First-principles data

compound, symmetry, system, measured, method, remark, result
Hf3S5Te, -, "sheet, +6% biaxial strain in its plane", -, PET-OMat-S+D3(BJ) (machine-learned potential), without LO-TO splitting, top optical phonon 297 cm⁻¹
GaIn2Sc2N5, Cm, -, -, PET-OMat-S+D3(BJ) (machine-learned potential), -, bulk modulus 185 GPa
AlGa2InO6, Cm, "[010] axis strained by +3%, remaining dimensions unchanged", -, r2SCAN meta-GGA, doubtful, hole mass (harmonic mean over directions) 3.168 m_e
ordered GaSe0.5S0.5, -, two-dimensional structure, -, GGA-PBEsol, doubtful, electron affinity 3.8 eV
ordered Sc0.8In0.2N, I4/mmm, "+1.5% (001) biaxial strain, out-of-plane dimension fixed", -, GGA-PBE, doubtful, energy relative to the unstrained cell 6.961 meV/atom
platinum disulphide, -, two-dimensional structure, -, r2SCAN meta-GGA, -, ionization potential 6.7 eV
AlFe2B2 MAB phase, -, -, volume = 9.28 Å³/atom (diffraction), PET-OMat-S (machine-learned potential), -, volume 9 Å³ per atom
RuCu2, Fm-3m, -, -, WC, doubtful, density of states within about 0.2 eV of the Fermi level 0.709 states/eV per atom; spin polarisation near the Fermi level -37.18 %
AlNbHfC, P-3m1, "[0001] axis strained by +3%, remaining dimensions unchanged", -, TPSS, -, computed band gap 0.0 eV
Ti2SnCaO6, Pmm2, -, -, GGA-PBEsol, -, volume 13 Å³ per atom
diamond-cubic germanium, Fd-3m, -, "shear modulus = 56.6 GPa (diamond, isotropic polycrystal average), Young's modulus = 132 GPa, C11 = 128.53 GPa (single crystal, 293 K, high purity), C12 = 48 GPa (single crystal, 300 K), C44 = 67.1 GPa (diamond structure), Poisson's ratio = 0.278 (diamond cubic, 125 to 375 K)", Tersoff (force field), -, shear modulus (Hill average) 57.92 GPa; Young's modulus (Hill average) 138.5 GPa; elastic constant C11 138.3 GPa; elastic constant C12 44.64 GPa; elastic constant C44 66.79 GPa; Poisson's ratio (Hill average) 0.196
LaPdInGa, Cmmm, -, -, PW91, -, density of states within about 0.2 eV of the Fermi level 0.683 states/eV per atom